compound	space group	system	measured	theory	remark	computed minimum direct band gap [eV]
indium gallium phosphide InGa2P3	C2/m, #12	(100)-oriented surface, thickness t = 17.9 Å	-	hybrid DFT (HSE06)	-	1.328
sodium silver indium telluride NaAgIn2Te4	I-42m, #121	(100)-oriented surface, thickness t = 12.8 Å	-	hybrid DFT (HSE06)	-	1.270
ZnGaAsS(11-20) slab	R3m, #160	thickness t = 13.7 Å	-	DFT (r2SCAN)	-	1.895
magnesium acetylide(100) slab	P4_2/mnm, #136	thickness t = 15.7 Å	-	DFT (LDA)	-	2.429
yttrium lutetium scandium oxide Y2LuScO6	P2_1/c, #14	(010)-oriented surface, thickness t = 10.9 Å	-	hybrid DFT (HSE06)	-	4.837
Ga4NP2As(010) slab	Cm, #8	thickness t = 3.7 Å	-	HSE12	-	3.385
Rb2MgHF3	Immm	-	-	DFT (PBEsol)	-	5.321
Mg2Cd3Se2Te3(100) slab	Imm2, #44	thickness t = 6.7 Å	-	hybrid DFT (HSE06)	doubtful: the cells may differ in a second way, such as a distortion that only some of them made, so their differences needn't come from the stated change	2.284
indium arsenate(100) slab	I4_1/amd, #141	thickness t = 10.3 Å	-	DFT (PBEsol)	-	1.817
MgCdHgS3	Imm2	(010) surface, 4.1 Å film	-	hybrid DFT (HSE06)	-	2.837
Hf2PtSe4Te2	Cm, #8	-	-	optB88-vdW	-	0.363
Ga6Te4SeS	Cm, #8	2D sheet, number of layers: 2	-	r2SCAN+D3(BJ)	-	1.728
SrSbS2I	P2_1/m, #11	-	-	HISS	-	3.251
Ge3Si(110) slab	P2_1/m, #11	10.1 Å thick hydrogen-passivated film	-	sX-LDA	-	1.635
barium carbide(010) slab	C2/c, #15	thickness t = 4.7 Å	-	DFT (PBEsol)	-	2.756
cesium peroxide(110) slab	Cmce, #64	thickness t = 13.3 Å	-	DFT (PBEsol)	-	1.194
wurtzite-derived Mg2SbN3(100) slab	-	thickness t = 5.1 Å	-	vdW-DF3-opt2	-	1.232
AuSnInSe3	Cmcm	(110) surface, 11.5 Å film	-	HISS+SOC	-	1.287
Pb4SnTe5	I4/mmm	-	Pb0.8Sn0.2Te (alloy, Fm-3m): band gap = 0.21 eV (300 K, p-type, electrolyte contact, near-surface region, capacitance-voltage extrapolation)	r2SCAN+rVV10	-	0.699
InAl4P4As(11-20) slab	R3m, #160	thickness t = 5.9 Å	-	hybrid DFT (HSE06)	-	1.146
yttrium gallium selenide YGaSe2	R-3m, #166	(11-20)-oriented surface, thickness t = 10.1 Å	-	GLLB-SC	-	1.867
GaAl3BAs5	Imm2	-	-	HSE12s	-	1.430
CdGaSbTe	R3m, #160	-	-	hybrid DFT (HSE06)	-	0.608
Pb2HgO2Cl2	C2/m	(010) surface, 3.9 Å film	-	sX-LDA	-	3.795
indium aluminum phosphide In3Al2P5	Cm, #8	(010)-oriented surface, thickness t = 6.1 Å	In3Al2P5 (alloy, P63mc): band gap = 2.23 eV (nanostructure, 300 K, photoluminescence)	hybrid DFT (HSE06)	-	1.501
barium trisulfide(100) slab	Aea2, #41	thickness t = 3.4 Å	BaS3 (P-421m): optical gap = 2.6 eV (give or take 0.1, at room temperature, from a Tauc plot of transmittance, on a polycrystalline film)	HISS	-	2.567
SnPS3	R-3, #148	2D sheet, 1 layer thick	-	DFT (LDA)	-	1.771
AsNbO4	P-1, #2	-	-	HSE06+D3	-	4.195
perovskite YGaO3	Pnma	(100) surface, 11.1 Å film	-	DFT (PBEsol)	-	2.804
strontium silver tantalum sulfide SrAgTaS4	P2_1/m, #11	(100)-oriented surface, thickness t = 11.8 Å	-	hybrid DFT (HSE06)	-	2.876
indium gallium selenide InGa3Se4	Cm, #8	2D sheet, 1 layer thick	-	HISS	-	3.081
PdTl2F6	P-3m1	(10-10) surface, 10.2 Å film	-	HISS	-	4.257